First-principles data

Compound & Symmetry & System & Functional & Remark & Result & expt. \\
\hline
RuAg₃ & No. 187 & - & hybrid DFT (HSE06) & - & density of states within about 0.2 eV of the Fermi level 0.377 states/eV per atom; spin polarisation near the Fermi level -25.81 % & - \\
ScIn2AlN4 & R-3m & +1.2% biaxial strain in the (0001) plane & vdW-DF-cx & - & energy relative to the unstrained cell 4.493 meV/atom; mean in-plane stress, positive in tension 5.107 GPa & - \\
ordered KCsS₀.₅Se₀.₅ & No. 99 & - & MS2 & - & volume 39.6 Å³/atom & - \\
Rh₄AgLi & No. 47 & +3.6% shear strain between [010] and [001] & MACE-MPA-0 (machine-learned potential) & without LO-TO splitting & top optical phonon 445 cm-1 & - \\
orthorhombic copper germanate & - & -1.5% uniaxial strain along [010] & PBEsol+DMFT & not the ground state & largest lasting moment of a d shell in the paramagnet 0.858 μB; largest instantaneous moment of a d shell 0.938 μB & - \\
Mg₂NiAg & No. 225 & - & PET-OMAD-S (machine-learned potential) & - & shear modulus (Hill average) 28.80 GPa; Young's modulus (Hill average) 77.10 GPa; elastic constant C11 92.50 GPa; elastic constant C12 73.15 GPa; elastic constant C44 57.36 GPa; Poisson's ratio (Hill average) 0.339 & - \\
LiTiNO & No. 59 & - & hybrid DFT (HSE06) & - & theoretical band gap 2.20 eV & - \\
PrInSe2 & Amm2 & - & DFT-PBEsol & - & volume 24.5 Å³/atom & - \\
TaSn₂ & No. 140 & - & hybrid DFT (HSE06) & - & volume 22.1 Å³/atom & TaSn2 (Fddd): volume 22.04 Å³/atom (diffraction) \\
MnFe2Rh & I4/mmm & - & DFT-PBEsol & doubtful & lowest optical phonon at the zone centre (negative if imaginary) 178.8 cm⁻¹ & - \\
LaYGeSe & R3m & - & PET-MAD-S 1.6 (machine-learned potential) & - & elastic constant C44 44.40 GPa; Poisson's ratio (Hill average) 0.243; longitudinal speed of sound in a polycrystal 4.301 km/s; transverse speed of sound in a polycrystal 2.506 km/s; elastic Debye temperature 273.7 K & - \\
Hf₃MnP₄ & No. 156 & - & PBEsol+DMFT & - & largest lasting moment of a d shell in the paramagnet 0.570 μB; largest instantaneous moment of a d shell 1.915 μB; mass enhancement of the quasiparticles 1.328 & - \\